Simulation summary

Q: What does PBEsol give for Sr2ScAuO6 in #225 (on the lattice of Ba2ScAuO6) (remark: without LO-TO splitting)?
A: The highest optical phonon frequency at Γ is 726 cm-1.

Task: estimate the RS-DDH result for KSnS3 in #2 (-4.5% biaxial strain in the (001) plane).
Answer: calculated direct band gap 2.977 eV

Task: estimate the SevenNet-0 (machine-learned potential) result for stannite-type CuMn2InSe4 in #121 (-1.5% biaxial strain in the (001) plane).
Answer: cell volume per atom 25.4 A^3/atom

Q: What does HSE06 give for Cd2HfSnO6 in #146 (+3% biaxial strain in the (0001) plane, other dimensions held)?
A: The calculated direct band gap is 3.166 eV.

Task: estimate the HLE16 result for Te2SeSO8 in Cm (+2% biaxial strain in the (010) plane).
Answer: calculated direct band gap 3.416 eV

Task: estimate the PET-OMAD-S (machine-learned potential) result for ordered AlP0.2Sb0.8 in #82 (-2.4% biaxial strain in the (001) plane).
Answer: strain energy 8.391 meV atom⁻¹ and mean in-plane normal stress in the tension-positive convention -2.098 GPa

Task: estimate the HSE06 result for Ti2IrB2 in #127 (remark: doubtful: it includes the strain energy of another functional's geometry).
Answer: heat of formation -1.09 eV per atom

Task: estimate the PBEsol result for PdCoO2 delafossite (at 2.5 GPa).
Answer: cell volume per atom 10.0 A^3/atom

Q: What does PBEsol give for Cd4SSe2Te in #160 (-2% biaxial strain in the (10-10) plane)?
A: The min. optical phonon freq. at Γ (imag. as negative) is 21.07 cm-1.

Q: What does LDA give for ZnGeTe2 in #160?
A: The hole eff. mass (directional harmonic avg.) is 0.449 m_e.

Q: What does HSE06 give for Zn2SnSiP4 in #82?
A: The cell volume per atom is 20.9 A^3/atom.

Q: What does r2SCAN+D3(BJ)-ATM give for Mg2GeO4 in I-42d?
A: The cell volume per atom is 12.0 A^3/atom.
In experiments on Mg2GeO4 (Fd-3m), the volume is 10.01 Å³/atom (diffraction).